First-principles data

Measurements on Bi4Si3O12 (I-43d) find an optical gap of 4.35 eV (single crystal, transmission cut-off wavelength). Within revPBE, Bi4Si3O12 (No. 220) is found to have a theoretical minimum direct band gap of 4.02 eV.